DFT results

Compound	Symmetry	Case	experimental value	Theory	Result
Cr5B3	I4/mcm	-2.4% uniaxial strain along [001]	-	PET-OMAD-S (machine-learned potential)	elastic strain energy 6.705 meV per atom; σ$_{uniaxial}$ (tensile > 0) -10.03 GPa
CoMo$_{2}$RuTa$_{4}$	R$\bar{3}$m, No. 166	-	-	PBE	magnetic moment per atom 0.14 μB per atom
AsCa$_{6}$Cl$_{6}$P	P4/mmm, No. 123	-	-	PBE	elastic stiffness coefficient c$_{13}$ 13.85 GPa; elastic stiffness coefficient c$_{33}$ 89.27 GPa; elastic stiffness coefficient c$_{44}$ 20.29 GPa; Poisson's ratio (Voigt–Reuss–Hill average) 0.227; aggregate compressional wave velocity V$_{P}$ 5.493 km/s; shear sound speed (polycrystalline) 3.266 km/s
Mg3MnZn2O6	P3m1	P3m1 order with 0% unlike pairs	-	PBEsol	magnetic moment per atom 0.41 μB per atom
ordered GaTe$_{0.5}$Se$_{0.5}$	-	nanosheet, uniaxial strain of +2% parallel to the shortest primitive vector	-	HSE06@PBE	calculated direct band gap 1.736 eV
In5GaNAs5	Cm	-	-	PBEsol	calculated energy gap 0.00 eV
GaLaO$_{4}$Sr	I4mm, No. 107	-1% axial strain in the [110] direction	-	WC	atomic volume 13.2 Å^3/atom
Zr6Co7Al16	Fm-3m	-1% uniaxial strain along [001]	-	PBEsol	atomic volume 14.6 Å^3/atom
hcp Ag	-	-	-	PBE	mean density of states in a window of roughly ±0.2 eV centred on E$_{F}$ 0.283 states/eV per atom; average band velocity magnitude at E$_{F}$ 13.52 10⁵ m/s
gamma-InSe	R3m, No. 160	+2% axial strain in the [0001] direction	unstrained InSe (rhombohedral, R3m): band gap = 1.32 eV (indirect)	PBE0@PBE	calculated energy gap 1.34 eV
Ga$_{4}$O$_{8}$Si	C2/m, No. 12	at a pressure of 1.5 GPa	-	vdW-DF-C09	electron effective mass m* 0.28 mₑ
PtS$_{4}$Zr	-	nanosheet, -2% in-plane uniaxial strain perpendicular to the shortest lattice vector	-	GFN1-xTB (tight binding)	lowest q = 0 optical phonon frequency ν$_{opt}$ (minus sign if imaginary) -40.31 cm⁻¹
LaCeO3	P3m1	+2.4% biaxial strain in the (0001) plane	-	PBEsol+D3(BJ)	largest local magnetic moment (spin contribution) 0.792 Bohr magnetons
Ba$_{2}$FeO$_{6}$W	I4/mmm, No. 139	-	Ba2FeO6W (I4/m): ordered moment = 3.49 μB (for Fe, 10 K, neutron powder diffraction)	r2SCAN	largest local magnetic moment (spin contribution) 3.670 Bohr magnetons
HfZrGe2O8	Pmmm	-1% biaxial strain in the (001) plane	-	PBE	electron effective mass m* 0.27 mₑ
Hg3S2Se	P3m1	at 6 GPa	-	Stillinger-Weber (force field)	atomic volume 24.0 Å^3/atom
Ge$_{2}$Sc$_{2}$Te$_{5}$	P$\bar{3}$m1, No. 164	ε$_{biax}$ = -0.5% in the (11$\bar{2}$0) plane	-	r²SCAN+rVV10	(11$\bar{2}$0) out-of-plane strain 0.228 %
Ca2HgH6	I4/mmm	-	-	LAK	mean density of states in a window of roughly ±0.2 eV centred on E$_{F}$ 0.051 states/eV per atom
C$_{4}$Ta$_{3}$Ti	Pm$\bar{3}$m, No. 221	-	-	PBEsol	atomic volume 10.7 Å^3/atom
Ba2Fe3O5	P2/m	-	-	r2SCAN	magnetic moment per atom 0.00 μB per atom
CHfNZr	P4/mmm, No. 123	-	-	PBE	lowest q = 0 optical phonon frequency ν$_{opt}$ (minus sign if imaginary) 182.1 cm⁻¹
CuAu-I-type GaSb$_{0.5}$As$_{0.5}$	-	ε$_{biax}$ = +0.8% in the (100) plane	-	PBEsol	elastic strain energy 1.113 meV per atom; average in-plane normal stress (+ tensile, − compressive) 0.966 GPa
Ba2FeTeO6	P4/mmm	P4/mmm order with 33% unlike pairs	-	MACE-MPA-0 (machine-learned potential)	atomic volume 14.5 Å^3/atom
CdHg3S2Te2	Cmm2	-	-	r2SCAN	atomic volume 30.5 Å^3/atom